Formula  Space group  Case  Method  Remark  Result  experiment
Cu3Ir3S8  #166  -  r2SCAN  -  bulk modulus 115 GPa  -
Lu3TaO7  P-1  -  r2SCAN  -  minimum anti-site pair energy 0.27 eV  -
ordered Mg0.75Cd0.25Te  #121  -  r²SCAN+rVV10  -  mean atomic volume 33.7 Å^3/atom  -
La15Cu16O45(BO3)  #8  -  r²SCAN+U  -  mean atomic volume 11.6 Å^3/atom  -
PbNi2Re2TeO14  #143  -  r²SCAN+U+rVV10  -  bulk modulus 57 GPa  -
Ca3(PO4)2  P-1  O vacancy  r²SCAN, against HSE06's band edges  -  donor ionization energy 3.87 eV; deepest defect level measured from the nearest band edge 3.16 eV  -
LaPd5Si  #123  -  r2SCAN  -  calculated E_gap 0.00 eV  -
FeNiSi4  P4/mmm  -  r2SCAN  -  bulk modulus 169 GPa  -
Ga15AlSn7SiO40  #6  -  r²SCANh  -  calculated E_gap 3.96 eV  -
NbNF  #123  -  r2SCAN  -  bulk modulus 237 GPa  -
Ni2Ir3Pt3  P4/mmm  -  r2SCAN  -  density 19.25 g/cm³; energy above the convex hull of competing phases 36 meV per atom; E_coh per atom 6.01 eV/atom; density of states at the Fermi level 1.00 per eV per atom  -
Cd2Sn2SbAs3  #5  neutral missing Cd atom, Cd-rich  r²SCAN+rVV10  -  ΔEf 2.07 eV  -
Re2AlB2  Cmmm  -  r2SCAN  -  shear modulus μ 144 GPa; tensile modulus 374 GPa  -
PbTiSnO6  #29  -  r²SCAN+rVV10  -  ΔHf -2.11 eV/atom  -
Ni2Cu2Zn3Ge  Pmmn  -  HSE06  -  calculated E_gap 0.00 eV  -
KZr4Cu2Si4P2Se2F  #139  -  r²SCAN+rVV10  -  density 5.07 g/cm³; energy above the convex hull of competing phases 66 meV per atom; E_coh per atom 5.30 eV/atom; density of states at the Fermi level 0.16 per eV per atom  -
PtSi2  #58  (011) facet, slab: large  BEEF-vdW, on RPBE's structures  -  BEEF-vdW hydrogen adsorption energy E_ads 0.12 eV; BEEF-vdW adsorption energy of CO -0.87 eV; BEEF-vdW adsorption energy of H relative to that of CO 0.99 eV  -
Zn3SnPN5  #4  (10-2) facet  r²SCAN+rVV10  -  surface formation energy 1.65 J m⁻²  -
LiCu3HfTe4  #215  -  HSE06  -  calculated minimum vertical gap between the valence and conduction bands 2.67 eV  -
tetragonal Sr2MgMoO6  -  -  DD-r²SCANH with spin-orbit coupling  -  calculated E_gap 4.34 eV  band gap = 2.7 eV (powder, diffuse reflectance)
Hf3Ge4SbTe  #63  -  r2SCAN  -  bulk modulus 106 GPa  -
2H-AuAlO2  -  -  evGW0 from r²SCAN  -  Eg^dir (evGW₀) 2.90 eV  -
ZnAl2  #164  -  r2SCAN  -  density 4.27 g/cm³; energy above the convex hull of competing phases 18 meV per atom; E_coh per atom 2.87 eV/atom; density of states at the Fermi level 0.40 per eV per atom  -
B1 CaO  -  no spin  r2SCAN  -  ΔHf -3.23 eV/atom  CaO (Fm-3m): formation enthalpy = -635.5 kJ/mol (298.15 K)
Y5Ir3  P4/ncc  -  r2SCAN  -  ΔHf -0.83 eV/atom  -
Pt50SnBi  #148  -  r2SCAN  -  ΔHf -0.02 eV/atom  -
Cd2SiO4  Fd-3m  -  r2SCAN  -  electronic dielectric permittivity εel (r2SCAN meta-GGA) 3.93  -
Cu2MgTe2  P-3m1  -  r2SCAN  -  ΔHf -0.36 eV/atom  -
TiNi5Te2  #139  -  r2SCAN  -  net magnetization 0.00 μB per atom  -
KLa4Pd15  #123  -  r2SCAN  the magnetic order is undecided  maximum magnetic moment on an individual atom 0.28 μ_B; saturation magnetization 0.02 T; absolute value of the spin polarization at EF 28 %; energy gain of the FM state over the most stable alternative spin configuration 0.0 meV per magnetic atom  -
VMo2Si6  #21  (201) facet  r2SCAN  -  work function 4.48 eV  -
YCd2AsSe2  #164  neutral missing Se atom, Se-rich  r²SCANh  -  ΔEf 3.88 eV  -